Simulation summary

| compound | symmetry | system | theory | remark | result | observed |
|---|---|---|---|---|---|---|
| CrSi2 | No. 139 | dilute Ge impurity | DFT (r2SCAN) | - | heat of solution of Ge on Si's site 0.62 eV; heat of solution of Ge on Si's site at saturation 0.62 eV; change of volume by one atom of Ge on Si's site 2.9 Å³ | - |
| KLiPt3Zn2Ga3 | No. 129 | - | r2SCAN+rVV10 | - | magnetic moment 0.0 μB per atom | - |
| (001) CsIr2P2 surface | No. 139 | terminated at a different atomic plane | r2SCAN+rVV10 | - | surface energy 0.8 J/m² | - |
| (110) Ni2ZnGa surface | No. 225 | slab: large | RPBE | - | adsorption energy of H by RPBE -0.31 eV; adsorption energy of CH3 by RPBE 1.20 eV; adsorption energy of H less that of CH3 by RPBE -1.52 eV | - |
| YRh3Si7 | R-3c | - | DFT (r2SCAN) | - | volume 15 Å³ per atom | - |
| Cs11KMg2Ge16 | No. 4 | - | DFT (r2SCAN) | - | bulk modulus 13 GPa | - |
| Ac2Al9 | No. 139 | elements: metals | DFT (r2SCAN) | - | energy of the cheapest swap of two unlike atoms 2.13 eV | - |
| (210) C1b MnCoSb surface | - | - | DFT (r2SCAN) | - | surface energy 1.5 J/m² | - |
| Ca3MgTe4 | No. 164 | - | r2SCAN+rVV10 | - | volume 31 Å³ per atom | - |
| (100) NiRh2S4 surface | No. 227 | - | RPBE | - | adsorption energy of H by RPBE -0.16 eV; adsorption energy of CO by RPBE -1.08 eV; adsorption energy of H less that of CO by RPBE 0.92 eV | - |
| Mn5O8 | No. 186 | - | r2SCAN+U | the magnetic order is undecided | largest atomic moment 3.91 μB; magnetisation 1.58 T; lead of parallel spins over the best other order 1 meV per magnetic atom | Mn5O8 (C2/m): ordered moment = 3.8 μB (for Mn, 9 K, neutron powder diffraction) |
| Ru4GaAl4Ge | No. 38 | - | DFT (r2SCAN) | - | magnetic moment 0.0 μB per atom | - |